As measured, LaZrNO2 (Pnma) has a band gap of 2.8 eV. With r²SCAN, we obtain for LaZrNO2 (I212121) a calculated energy gap of 2.66 eV. With GGA-PBEsol, we obtain for Sc3SbTe2 (C2/c) a calculated energy gap of 0.00 eV. With HSE, we obtain for PbAl2S4 (I422) a calculated energy gap of 3.05 eV. With LAK, we obtain for Pb2BiInS5 (Cmc21) a calculated energy gap of 2.05 eV. Calculations on K2FeSe2 (Ibam) with r2SCAN+rVV10 yield a calculated energy gap of 1.24 eV. With r2SCAN+SOC, we obtain for VRh (Pmma) a calculated energy gap of 0.00 eV. Calculations on TaNiAgAl (F-43m) with HSE12 yield a calculated energy gap of 0.00 eV. Calculations on RbTlZn2As2 (P-3m1) (same cell size and shape as RbTlZn2Sb2) with HSE yield a calculated energy gap of 0.00 eV.